Simulation summary

Sc4Ba3O9 (space group R-3m) by PBEsol -> polycrystalline shear wave velocity 3.522 km/s, θD from elastic constants 483.4 K
AlGaCaS4 (space group P4/nbm) by CAM-B3LYP -> computed band gap Eg 6.34 eV
Zr2FeHg (space group P4/mmm) by r2SCAN -> lowest Γ-point phonon frequency excluding acoustic modes (imaginary reported as negative) 90.52 cm⁻¹
Sc3YO8 (space group Cm), biaxial ε∥ = +1.6%, (010) plane by r2SCAN -> average volume per atom 11.3 Å³/atom
HfTiPd (space group P4/nmm) by HSE06 -> elastic constant C33 174.5 GPa, elastic constant C44 73.13 GPa, ν (Hill average) 0.314, polycrystalline longitudinal sound velocity 4.695 km/s, polycrystalline shear wave velocity 2.446 km/s, θD from elastic constants 312.8 K
LaCo2SiAs (space group I4mm) by PBEsol -> elastic constant C13 96.84 GPa, elastic constant C33 162.6 GPa, elastic constant C44 97.12 GPa, maximum site-projected spin moment 0.614 μ_B, ν (Hill average) 0.258, polycrystalline longitudinal sound velocity 5.495 km/s
Ca2AsPS6 (space group R3), biaxial ε∥ = +0.5%, (0001) plane by vdW-DF3-opt2 -> strain energy 0.301 meV per atom, mean in-plane normal stress in the tension-positive convention 0.419 GPa
YPd2Al (space group P63/mmc) by HSE06 -> computed band gap Eg 0.00 eV
Rb2TeBr4 (space group I4/mmm) by r2SCAN+SOC (remark: doubtful) -> reciprocal of the direction-averaged inverse hole effective mass 6.878 m0
SnAg2MgTe4 (space group I-4), +2.4% strain along the [100] axis, no transverse cell relaxation by HSE06 -> lowest Γ-point phonon frequency excluding acoustic modes (imaginary reported as negative) 32.68 cm⁻¹
LuY2K3Te6 (space group C2/m) by HSE06 -> reciprocal of the direction-averaged inverse hole effective mass 0.339 m0, shear modulus (VRH average) 18.54 GPa, Young's modulus (Voigt–Reuss–Hill average) 46.00 GPa, largest normal-mode wavenumber at the simulation cell's Brillouin-zone center 176.9 cm⁻¹, E_mix (ref. KLuTe2 and KYTe2, both R-3m) 0.419 meV per atom, ν (Hill average) 0.240
WNbTaSi6 (space group Fmm2) by PBEsol -> E_form -0.51 eV/atom
FeB-type TiSi (space group Pnma), -0.5% biaxial strain in the (001) plane by r2SCAN -> maximum distance from Ti to its first-shell neighbors 2.750 angstrom, strain perpendicular to the (001) plane 0.251 %
CoCu5 (space group P4/mmm), +1.5% uniaxial strain along [001] by PBEsol (remark: without LO-TO splitting) -> top zone-centre optical mode 264 cm⁻¹
AlGaIn2P3Sb (space group Cm), biaxial ε∥ = +2%, (001) plane by HSE06 -> a-axis length 8.456 angstrom, unit-cell edge length b 8.382 angstrom, lattice constant c 5.754 angstrom, calculated density 4.406 g/cm³, mean distance to the closest neighbouring atom 2.492 angstrom, minimum distance from Al to its nearest neighbors 2.427 angstrom
Au3Co (space group P4/mmm) by PBEsol (remark: not the ground state) -> polycrystalline longitudinal sound velocity 3.612 km/s, polycrystalline shear wave velocity 1.459 km/s, θD from elastic constants 197.4 K
HgMgBe2Se4 (space group I-4), lattice parameters set to Be2CdHgSe4 values by PBEsol -> lowest Γ-point phonon frequency excluding acoustic modes (imaginary reported as negative) 56.36 cm⁻¹, mean electronic dielectric constant ε∞ 7.196, directionally averaged long-wavelength refractive index 2.683, birefringence Δn (ne − no) -0.147
GaAl3N4 (space group R-3m), +1.5% uniaxial strain along [1-100], other dimensions held by BLYP+D3(BJ) -> computed direct band gap 3.695 eV; vs experimental value: Al0.75Ga0.25N (alloy, wurtzite, P63mc): band gap = 5.25 eV (film, 300 K, deep-UV photoluminescence)
SnPdMg5 (space group P4/mmm) by PBEsol+SOC -> average volume per atom 21.0 Å³/atom
BiLiS2 (space group R-3m), biaxial ε∥ = -1.5%, (0001) plane by LDA -> computed direct band gap 1.278 eV
Ga2In2P3Sb (space group Cmm2) by AK13 -> reciprocal of the direction-averaged inverse hole effective mass 0.218 m0
Nb2TaWC2 (space group P3m1) by HSE06 -> computed band gap Eg 0.00 eV
HgCd3MgO5 (space group P1) by r2SCAN+rVV10 -> average volume per atom 15.3 Å³/atom
CoMo3 (space group Cmmm) by r2SCAN -> N(E) within ~0.2 eV of EF 0.685 states/eV per atom, Fermi-surface average of vF 4.474 10⁵ m/s, direction-averaged Drude plasma frequency 6.155 eV, mean ρ0 × λ over crystal directions 8.396 10⁻¹⁶ Ω m²
MgZn3Te4 (space group P-43m), +3% biaxial strain in the (110) plane by PBEsol (remark: without LO-TO splitting) -> top zone-centre optical mode 253 cm⁻¹
Sr3CaAu (space group Pm-3m) by HSE06 -> N(E) within ~0.2 eV of EF 0.726 states/eV per atom
PtHfSi (space group F-43m), under 10 GPa by RS-DDH -> computed direct band gap 2.576 eV
Ag2SrTe2 (space group Fmmm) by PBEsol+D3 -> average volume per atom 25.7 Å³/atom
PbZnTi2 (space group P4/mmm) by LDA -> E_form -0.12 eV/atom
AgLiS (space group Pmn21) by r2SCAN+D3(BJ) -> computed band gap Eg 1.39 eV
chalcopyrite SnCdAs2, biaxial ε∥ = -1%, (100) plane by PET-OMat-S (machine-learned potential) -> lowest Γ-point phonon frequency excluding acoustic modes (imaginary reported as negative) 34.33 cm⁻¹
AlCuIr2 (space group P4/mmm) by PBEsol -> elastic constant C13 211.4 GPa, elastic constant C33 352.2 GPa, elastic constant C44 158.3 GPa, direction-averaged Drude plasma frequency 5.040 eV, in-plane Drude plasma frequency 5.042 eV, unscreened plasma frequency along c 5.035 eV